First-principles data

| compound | space group | system | theory | remark | average volume per atom [A^3/atom] | experiment |
|---|---|---|---|---|---|---|
| orthorhombic perovskite ZnGeO3 | - | - | r2SCAN | - | 9 | - |
| CaAl2O4 | P2_1/c | - | r2SCAN | - | 12 | volume = 12.76 Å³/atom (diffraction) |
| W0.25Cr0.75B | I4_1/amd | random substitutional alloy | r2SCAN | - | 9 | - |
| ZnTeSe (Se content 37.8%) | F-43m | random substitutional alloy | r2SCAN+rVV10 | - | 26 | - |
| scheelite ZrGeO4 | - | - | r2SCAN | - | 10 | volume = 10.41 Å³/atom (diffraction) |
| W2.5V2.5Si3 | I4/mcm | random alloy | r2SCAN | - | 14 | - |
| ZnSnSb0.5As1.5 | I-42d | random alloy | r2SCAN+rVV10 | - | 26 | - |
| C10H8MnN6O4S2 | P-1 | - | r2SCAN+rVV10 | - | 11 | volume = 11.80 Å³/atom (293 K, diffraction) |
| Sc5SiSe4 | I4/m | - | r2SCAN | - | 20 | - |
| ZnSn(Sb0.625As0.375)2 | I-42d | random substitutional alloy | r2SCAN+rVV10 | - | 29 | - |
| In0.233Ca0.767Te | Fm-3m | random alloy | r2SCAN+rVV10 | - | 32 | - |
| La3Ir0.5Sb0.5O7 | Cmcm | random substitutional alloy | r2SCAN | - | 15 | - |
| La2Sn1.5Zr0.5O7 | Fd-3m | random alloy | r2SCAN | - | 14 | - |
| Zr3Ge0.25As0.75 | P4_2/n | random substitutional alloy | r2SCAN | - | 21 | - |
| Ba2Sn0.222Zr0.778O4 | I4/mmm | random substitutional alloy | r2SCAN | - | 17 | - |
| (Sb0.75In0.25)2S3 | Pnma | random substitutional alloy | r2SCAN+rVV10 | The cell didn't keep the structure that is given, since its atoms moved up to 1.0 Å from their sites, the atoms of one kind of site moved 0.91 Å together and it was strained by 12%, so its values are those of a distorted form | 25 | - |
| LuV0.5Mn0.5O3 | Pnma | random substitutional alloy | r2SCAN+U | - | 11 | - |
| Sn0.952Nb0.048Se2 | P-3m1 | random substitutional alloy | r2SCAN+rVV10 | - | 26 | - |
| Sc5Si2.25Ga0.75 | P6_3/mcm | random substitutional alloy | r2SCAN | - | 20 | - |
| Ca0.125La0.875VO3 | Pnma | random alloy | r2SCAN+U | - | 12 | - |
| La5Si3O13 | P6_3/m | - | r2SCAN | - | 14 | - |
| NiAu2F8 | P21/c | - | r2SCAN+U | - | 14 | volume = 13.89 Å³/atom (diffraction) |
| Co2FeAl0.5Si0.5 | Fm-3m | random substitutional alloy | r2SCAN | - | 11 | - |
| CaNi0.25Fe0.75Si2O6 | C2/c | random alloy | r2SCAN+U | - | 11 | - |